First-principles data

compound; symmetry; case; theory; remark; highest zone-center phonon frequency [cm⁻¹]; experiment
β′-MgAg; -; -; r2SCAN; without LO-TO splitting; 206; -
cubic PbHfO3; Pm-3m; lattice parameters set to PbTiO3 values; PBE; without LO-TO splitting; 782; -
ZrRe2O8; P-3m1; -; PBE+D3(BJ); without LO-TO splitting; 964; -
3R-MoS2; R3m; ε_biax = -2% in the (0001) plane; PBE+D3(BJ); without LO-TO splitting; 471; unstrained MoS2 (P63/mmc): highest zone-centre phonon = 470 cm⁻¹ (300 K, infrared reflectivity)
FeBr3; R-3; +1.2% biaxial strain in the (0001) plane; rVV10; without LO-TO splitting; 202; -
rhombohedral ordered Hf0.25Zr0.75O2; R-3m; -; MACE-MPA-0 (machine-learned potential); without LO-TO splitting; 648; -
SnGe2; Pnnm; -; PET-OMAD-S (machine-learned potential); "doubtful: it relaxed to a cell whose proportions differ from the given one's by over 8%; without LO-TO splitting"; 212; -
orthorhombic TiW; Cmmm; +1.5% [010] uniaxial strain; PET-MAD-S 1.6 (machine-learned potential); without LO-TO splitting; 227; -
trigonal PbZnSSe; P3m1; -; PBE+U; without LO-TO splitting; 266; -
orthorhombic SnWO5; Pmn21; -; PET-MAD-S 1.6 (machine-learned potential); without LO-TO splitting; 965; -
ordered InTe0.5Se0.5; -; nanosheet; PBE; without LO-TO splitting; 202; -
ZnTe; P6422; -; LDA; without LO-TO splitting; 211; ZnTe (zinc blende, F-43m): highest zone-centre phonon = 177 cm⁻¹ (single crystal, 300 K, off-resonance Raman)
rock salt HfC; -; -; PET-MAD-S 1.6 (machine-learned potential); without LO-TO splitting; 411; -
monoclinic Ag3Cu3In2; Pm; -; PET-OMat-S (machine-learned potential); without LO-TO splitting; 179; -
tetragonal AgIn; P4/mmm; -; PBE; without LO-TO splitting; 123; -
gamma-CuTi-type ZrAg; -; -; EAM (force field); "doubtful: it relaxed to a cell whose proportions differ from the given one's by over 8%; without LO-TO splitting"; 193; -